DFT results

compound & symmetry & case & method & remark & result & experiment \\
\hline
α-GeTe & R3m & -2% biaxial strain in the (0001) plane & DFT-PBEsol & - & lowest optical phonon at the zone centre (negative if imaginary) 98.72 cm⁻¹ & - \\
KN₃ (potassium azide) & R3̄m & - & SevenNet-l3i5 (machine-learned potential) & - & formation energy -0.2 eV/atom & KN3 (I4/mcm): formation enthalpy = -0.33 kcal/mol \\
cubic zinc monoselenide & - & +0.8% biaxial strain in the (001) plane & TASK & - & calculated smallest direct gap 2.845 eV & unstrained ZnSe (F-43m): band gap = 2.8 eV (bulk) \\
Nb₂Ta & I4/mmm & on the lattice of TaMo2 & DFT (r2SCAN) & - & density of states within about 0.2 eV of the Fermi level 1.160 states/eV per atom; mean Fermi velocity 5.538 10⁵ m/s; shear modulus (Hill average) 56.12 GPa; Young's modulus (Hill average) 157.0 GPa; elastic constant C11 369.1 GPa; elastic constant C12 205.8 GPa & - \\
cubic zinc monosulfide & - & at 4.5 GPa & WC & - & calculated smallest direct gap 2.264 eV & ZnS (sphalerite, F-43m) at ambient pressure: band gap = 3.6 eV (at Γ) \\
RhAg₃ & P6̄m2 & - & DFT-PBEsol & - & volume 16 Å³/atom & - \\
InFe₂V & Fm3̄m & on the lattice of VFe2Al & DFT (r2SCAN) & - & largest spin moment on one atom 0.000 μB & - \\
Al₄AsBi₃ & P4̄m2 & - & DFT-PBEsol & - & calculated band gap 0.0 eV & - \\
Ga₂Al₂Sr & P3̄m1 & - & DFT-PBE & - & lowest optical phonon at the zone centre (negative if imaginary) 95.63 cm⁻¹ & - \\
B1 common salt & - & - & DFT-PBEsol & - & shear modulus (Hill average) 15.57 GPa; Young's modulus (Hill average) 39.07 GPa; elastic constant C11 56.67 GPa; elastic constant C12 11.51 GPa; elastic constant C44 12.09 GPa; Poisson's ratio (Hill average) 0.255 & shear modulus = 14.7 GPa, Young's modulus = 40 GPa (rock salt), C11 = 48.6 GPa (single crystal, 298 K), C12 = 12.8 GPa (cubic, single crystal, 298 K, adiabatic), C44 = 12.7 GPa (rock-salt, single crystal, bending and twisting rods), Poisson's ratio = 0.256 (rock salt, 300 K, Hill average from single-crystal constants, ultrasonic pulse) \\
CuNa₂O₂ & I4/mmm & - & DFT-PBEsol & - & net magnetic moment 0.2 μB/atom & - \\
layered LiCoO2 & R-3m & -0.75% biaxial strain in the (0001) plane & PET-OMAD-S (machine-learned potential) & - & energy relative to the unstrained cell 1.278 meV/atom; mean in-plane stress, positive in tension -3.508 GPa & - \\
Mg₂BaSb₂ & P3̄m1 & -0.8% biaxial strain in the (0001) plane & PBE+D3 & - & volume 32 Å³/atom & unstrained Mg2BaSb2 (P-3m1): volume = 31.92 Å³/atom (diffraction) \\
half-Heusler NiScSb & - & - & vdW-DF-cx & - & calculated band gap 0.3 eV & band gap = 0.38 eV (Arrhenius fit of resistivity) \\
layered alpha-lithium aluminium oxide & - & - & DFT-PBEsol & - & elastic constant C33 256.0 GPa; elastic constant C44 65.11 GPa; Poisson's ratio (Hill average) 0.208; longitudinal speed of sound in a polycrystal 9.254 km/s; transverse speed of sound in a polycrystal 5.622 km/s; elastic Debye temperature 922.1 K & LiAlO2 (phase not stated): Debye temperature = 676 K (calorimetric, low-temperature heat capacity) \\
Ni₄LuY₃Sb₄ & P4̄3m & - & PBE0 & - & calculated band gap 1.2 eV & - \\
3C-carborundum & F4̄3m & - & GW (G0W0@PBE) & - & calculated smallest direct gap 5.617 eV & smallest direct gap = 6.0 eV (cubic, 300 K) \\
cubic Laves phase Zn₂Hf & - & +0.8% biaxial strain in the (001) plane & DFT-PBEsol & - & resistivity times mean free path, ρλ (along c) 10.94 10⁻¹⁶ Ω m²; energy relative to the unstrained cell 1.404 meV/atom; mean in-plane stress, positive in tension 1.747 GPa & - \\
rutile tin(IV) oxide & - & at 8 GPa & DFT-PBEsol & - & mean electron effective mass 0.20 m_e & SnO2 (P42/mnm) at ambient pressure: electron mass = 0.3 m_e (density-of-states) \\
c-elemental silicon & - & - & DFT-PBEsol & - & lattice constant a 5.432 Å; density 2.327 g/cm³; mean distance to the nearest neighbour 2.352 Å; mean distance from Si to its 4 nearest neighbours 2.352 Å & a = 5.43 Å (face-centred cubic), density = 2.33 g/cm³ (bulk) \\
Ag & Fm-3m & - & DFT-PBE & - & bulk modulus 91 GPa & bulk modulus = 100.7 GPa (fcc) \\
CsAu (caesium auride) & Pm3̄m & +2.4% biaxial strain in the (110) plane, other dimensions held & HSE06@PBE & - & calculated band gap 1.1 eV & unstrained CsAu (Pm-3m): band gap = 2.5 eV \\
HfSiC₂ & P4̄m2 & - & DFT-PBEsol & - & elastic constant C44 19.61 GPa; Poisson's ratio (Hill average) 0.397; longitudinal speed of sound in a polycrystal 5.543 km/s; transverse speed of sound in a polycrystal 2.288 km/s; elastic Debye temperature 328.4 K & - \\
ZnBeS₂ & P4̄m2 & +0.5% uniaxial strain along [100] & DFT-PBE & - & volume 17 Å³/atom & - \\
B3 aluminum monophosphide & - & +2.4% shear strain between [110] and [001] & PBEsol+D3(BJ) & - & calculated smallest direct gap 3.203 eV & unstrained AlP (zincblende, F-43m): smallest direct gap = 3.63 eV (4 K, optical) \\
ordered Mg₀.₅Zn₀.₅O & R3m & - & DFT-PBEsol & without LO-TO splitting & highest zone-center phonon frequency 542 cm-1 & - \\
NbVC & P3m1 & - & DFT (r2SCAN) & doubtful & Drude plasma energy (mean over directions) 2.818 eV; Drude plasma energy (along c) 3.037 eV; resistivity times mean free path, ρλ (along c) 20.93 10⁻¹⁶ Ω m² & - \\
InTe & Fm-3m & -1% biaxial strain in the (111) plane & DFT-PBEsol & - & phonon-limited resistivity at 300 K 17 μΩ cm & - \\
TaSiAs & P4/nmm & - & DFT-PBEsol & - & bulk modulus 175 GPa & - \\
Ga2PBi & I-42d & - & PET-OMAD-S (machine-learned potential) & without LO-TO splitting & highest zone-center phonon frequency 339 cm-1 & - \\
BNO₄ & I4̄ & - & DFT-PBEsol & - & density 3.056 g/cm³; mean distance to the nearest neighbour 1.395 Å; lattice constant a 4.008 Å; lattice constant c 6.008 Å; mean distance from the N site to its 4 nearest neighbours 1.378 Å & - \\
γ-magnesium silver antimonide & - & - & PET-OMAD-S (machine-learned potential) & - & Poisson's ratio (Hill average) 0.387; longitudinal speed of sound in a polycrystal 3.630 km/s; transverse speed of sound in a polycrystal 1.561 km/s; elastic Debye temperature 185.9 K & MgAgSb (I-4c2): transverse speed of sound = 1.715 km/s; MgAgSb (phase not stated): longitudinal speed of sound = 3708 m/s (polycrystal) \\